Simulation summary

Crystal	Space group	System	experiment	Method	Remark	Result
Ti<sub>6</sub>N	Cmmm	-	-	HSE06	-	calculated band gap 0.00 eV
GaNbO<sub>4</sub>	C2/m	-	GaNbO4 (C2): volume = 12.59 Å³/atom (diffraction)	PBEsol	-	volume 12.5 Å³ per atom
CdZn<sub>3</sub>O<sub>4</sub>	Amm2	-	-	PBEsol	-	lowest optical phonon at the zone centre (negative if imaginary) 37.11 cm⁻¹; mean lattice thermal conductivity at 300 K 7.316 W/(m K); mean lattice thermal conductivity at 300 K with a single isotope of each element 7.537 W/(m K)
chalcopyrite CuGaSe<sub>2</sub>	-	-	-	PBEsol	-	lowest optical phonon at the zone centre (negative if imaginary) 63.22 cm⁻¹
Sr<sub>2</sub>CaAl<sub>3</sub>	P4/mmm	keeping the Sr<sub>2</sub>CaMg<sub>3</sub> lattice	-	revTPSS	-	density of states within about 0.2 eV of the Fermi level 0.634 states/eV per atom
Cu<sub>3</sub>Sn	P6<sub>3</sub>/mmc	-1.5% (11-20) biaxial strain	-	LDA+SOC	-	density of states within about 0.2 eV of the Fermi level 0.279 states/eV per atom
In<sub>4</sub>NAs<sub>3</sub>	Pmm2	-	-	PET-OMat-S (machine-learned potential)	-	volume 25.6 Å³ per atom
NaAuSe	F-43m	-	-	PBEsol	without LO-TO splitting	highest zone-center phonon frequency 214 cm⁻¹
Zr<sub>3</sub>Cu<sub>2</sub>AuAl<sub>3</sub>	P-62m	-	-	HSE06	-	calculated band gap 0.00 eV
ZrNbC	P-62m	-	-	WC	-	density of states within about 0.2 eV of the Fermi level 0.797 states/eV per atom
RbKAg2Se2	P-3m1	-	-	optPBE-vdW	-	elastic constant C44 13.49 GPa; Poisson's ratio (Hill average) 0.258; longitudinal speed of sound in a polycrystal 3.267 km/s; transverse speed of sound in a polycrystal 1.866 km/s; elastic Debye temperature 200.0 K
Ga3BP4	P-4m2	-	-	GW (G₀W₀@HSE06)	-	calculated smallest direct gap 1.672 eV
Mg<sub>3</sub>AuAg<sub>2</sub>	P4/mmm	-	-	EAM (force field)	-	lowest optical phonon at the zone centre (negative if imaginary) 79.28 cm⁻¹
AuSb	Fm-3m	-	-	PET-OMAD-S (machine-learned potential)	-	volume 22.6 Å³ per atom
Ba<sub>4</sub>H<sub>4</sub>At<sub>3</sub>I	I4mm	-	-	PBEsol	-	elastic Debye temperature 172.4 K
K<sub>2</sub>GaYO<sub>4</sub>	P2/m	keeping the K<sub>2</sub>GaInO<sub>4</sub> lattice	-	PBEsol	without LO-TO splitting	highest zone-center phonon frequency 568 cm⁻¹